DFT results

According to GGA-PBEsol, Gd3SbO7 in #63 has a V/N of 13.6 Å³ per atom.
According to SevenNet-0 (machine-learned potential), InSeO3Cl in P21/m has a bulk elastic modulus of 46 GPa.
At the WC level, RuFe2ZnC in #123 shows an E_f of 0.02 eV atom⁻¹.
At the DFT-LDA level, eta-TiNi3 in #194 shows a V/N of 10.9 Å³ per atom. Experiment gives it a volume of 11.67 Å³/atom (diffraction).
At the DFT-LDA level, Hf2ZrVN4 in Pmmm (at 3 GPa) shows a density of states within about 0.2 eV of the Fermi energy of 0.511 states/eV per atom and a maximum local spin moment of 0.000 μB.
According to r2SCAN meta-GGA, CuV2O6 in #2 (uniaxially strained by +1% along [001]) (remark: doubtful) has a CBM effective mass of 3.58 m_e.
At the GGA-PBEsol level, MgS in #160 shows a direction-averaged hole mass m_h (harmonic mean) of 0.714 m_e, a VRH shear modulus G of 18.00 GPa, a Hill-averaged Young's modulus of 48.91 GPa, a C11 of 84.77 GPa and a C12 of 49.14 GPa.
At the HSE12 level, FeGa5 in #140 shows a density of states within about 0.4 eV of the Fermi energy of 0.315 states/eV per atom, a spin polarization P close to the Fermi level of -29.09 % and a maximum local spin moment of 2.917 μB.
At the r²SCAN+D3(BJ) level, Ag3Cu4 in #139 ((001) biaxial strain, ε = -3%) shows a density of states within about 0.2 eV of the Fermi energy of 0.283 states/eV per atom.
According to HSE06 hybrid DFT, Ag12Bi3Sn in #123 has a density of states within about 0.4 eV of the Fermi energy of 0.275 states/eV per atom.
According to MS-PBEl, Mg2CdTe3 in #139 (remark: doubtful: it includes the strain energy of another functional's geometry) has an E_f of -0.65 eV atom⁻¹.
According to r2SCAN meta-GGA, KDyO2 in #166 has an average v_F of 0.584 10⁵ m/s, a spin polarization P close to the Fermi level of -100 % and a maximum local spin moment of 4.813 μB.
According to r2SCAN meta-GGA, In4Al2Sb3As3 in #115 (remark: doubtful) has a k (589 nm) of 0.831.
At the GGA-PBEsol level, Ti2Mo5Co in Pmmm shows a V/N of 14.7 Å³ per atom.
According to HISS, MgCd4S4Te in #160 (+2.4% uniaxial deformation along [0001], cell otherwise fixed) has a calculated direct band gap of 1.042 eV, a strain energy of 4.388 meV atom⁻¹ and an axial stress under uniaxial loading (tensile positive) of 2.216 GPa.
At the r²SCAN+rVV10 level, Co6Sn5Al in #65 (magnetic ordering: ferromagnetic) (remark: doubtful: it includes the strain energy of another functional's geometry) shows an E_f of 0.10 eV atom⁻¹.
According to r²SCAN+rVV10, Nb2GeAs3 in P-4m2 has a density of states within about 0.2 eV of the Fermi energy of 0.242 states/eV per atom.
At the r2SCAN meta-GGA level, C12H12Cl4AuN2 in #2 (at 2 gigapascals) shows a density of states within about 0.4 eV of the Fermi energy of 0.103 states/eV per atom.
At the HSE06 hybrid DFT level, Mg3N2 in #164 ((11-20) biaxial strain, ε = -3%) shows a CBM effective mass of 0.22 m_e.
According to r²SCAN+D3(BJ), C14H8S6 in #14 (at 3 gigapascals) has a lattice parameter a of 7.252 Å, a b-axis lattice constant of 5.710 Å, a lattice parameter c of 30.47 Å, a theoretical density of 1.967 g/cm³, a mean NN distance of 1.276 Å and a shortest center-to-vertex distance in the C coordination polyhedron of 1.073 Å. Experiment gives C14H8S6 (P21/c) a = 7.829 Å (single crystal, 298.1 K, single-crystal X-ray diffraction, on the paper's own axes).
According to r²SCAN+D3(BJ), P8Se11S in #1 has an E_f of -0.08 eV atom⁻¹.
At the SevenNet-0 (machine-learned potential) level, Cs2RbNbOF5 in #107 ((100) biaxial strain, ε = -1%) shows a strain energy of 0.526 meV atom⁻¹ and a ⟨σ_∥⟩ (tension positive) of -0.403 GPa.
According to AM05, PtCu3Al6 in #156 ((0001) biaxial strain, ε = +1.2%) has a density of states within about 0.2 eV of the Fermi energy of 0.287 states/eV per atom.
At the MACE-MPA-0 (machine-learned potential) level, rocksaline MgWN2 ((0001) biaxial strain, ε = -1%) shows a strain energy of 3.152 meV atom⁻¹ and a ⟨σ_∥⟩ (tension positive) of -5.209 GPa.
At the GGA-PBEsol level, Cs2CrClBr5 in #107 (+2.4% biaxial strain in (001), no Poisson relaxation) shows a net magnetization of 0.23 μB per atom.
At the r²SCAN+D3(BJ) level, TlGaSTe in #156 ((0001) biaxial strain, ε = +3%) shows a strain along the (0001) plane normal of -2.404 %.
According to DD-r²SCANH, C14H16N2O6 in #2 (at 4 gigapascals) has a calculated direct band gap of 3.028 eV.
According to DD-r²SCANH, MgZnSSe in #6 has a calculated energy band gap of 3.73 eV.
According to r²SCAN0, Mg3Hg3Se4Te2 in P3m1 (at 2 GPa) has a calculated direct band gap of 1.278 eV.
At the r²SCAN+rVV10 level, CoFe in Pnma (on the lattice of CoRh) shows a net magnetization of 2.36 μB per atom. When unstrained CoFe (Pm-3m) is measured, the saturation moment per atom is 2.5 μB (0 K).
According to optB88-vdW, UCo4Sn in F-43m has a density of states within about 0.2 eV of the Fermi energy of 1.261 states/eV per atom.
According to HLE17, TiNb4C4 in I4/m has a calculated energy band gap of 0.00 eV.